We ran DFT (r2SCAN) on Hf replacing W (Hf_W) in WRh3 [P6_3/mmc, hexagonal] (1 of 6 replaced) (remark: doubtful) and found that its substitutional energy is -2.1 eV.

We ran r²SCAN-L on Au3Cu7 [C2/m, monoclinic] and found that its density of electronic states g(E) within roughly 0.2 eV on either side of the Fermi level is 0.280 states/eV per atom.

When the (10-10) surface of PtAu [P63/mmc] (9.7 Å film) is calculated with hybrid DFT (HSE06), the calculated band gap Eg is 0.0 eV. As measured, bulk Au0.5Pt0.5 (alloy) has a band gap of 0 eV (metallic, no gap).

When CaTi2O4-type magnesium aluminum oxide is calculated with SevenNet-0+D3(BJ) (machine-learned potential), the E_f is -3.0 eV atom⁻¹. In the lab, MgAl2O4 (Fd-3m) shows a formation enthalpy of -2299 kJ/mol (298 K, NIST-JANAF thermochemical tables).